Simulation summary

Formula, Symmetry, Case, Method, Calculated lowest direct bandgap [eV], experimental value
zinc-blende gallium(III) nitride, -, -, GW (G0W0@PBE), 2.411, band gap 3.27 eV (sphalerite)
orthorhombic Ge2SnSiO8, Pmmm, -, HSE06, 3.462, -
SiO2, Pnma, at 8 GPa, HSE06@PBE, 8.111, "SiO2 (P42/mnm) at ambient pressure: optical gap 8.75 eV (single crystal, 290 K, optical absorption threshold)"
orthorhombic AlBN2, Amm2, -, GW (G0W0@PBE), 4.228, -
orthorhombic K2AuAs, Cmcm, -, HSE06@PBE, 1.577, -
monoclinic LiLa2TaO6, P2_1/c, -, HSE06@PBE, 6.045, -
Ba3SrZr2Sn2O12, I4mm, -, HSE06, 4.115, -
orthorhombic perovskite sodium trifluorozincate, -, -, PBE, 3.869, -
TiSiO4, P21/c, -, PBEsol+U, 1.744, -
orthorhombic Hf3GeO8, Amm2, -, HSEsol, 3.786, -
LuScTa2O8, P2, -, r²SCAN0, 6.934, -
zinc-blende BP, F-43m, -, GW (G0W0@PBE), 4.341, "BP (F-43m): smallest direct gap 4.25 eV (film, photo- and electroreflectance)"
monoclinic Hf2ZrTiO8, Cm, "biaxial ε∥ = -3%, (010) plane", GLLB-SC, 5.538, -
wurtzite gallium(III) phosphide, P6_3mc, -, PBEsol, 1.298, "GaP (P63mc): band gap 2.19 eV (nanostructure, film, 10 K, photoluminescence excitation)"
trigonal GeBi2Sb2Te7, P3m1, "biaxial ε∥ = +3%, (0001) plane", r²SCAN, 0.290, -
orthorhombic indium(II) sulfide, Pnnm, pressurized to 2 GPa, PBE0@PBE, 2.642, "InS (orthorhombic, Pnnm) at ambient pressure: smallest direct gap 2.58 eV (single crystal, 10 K, optical absorption)"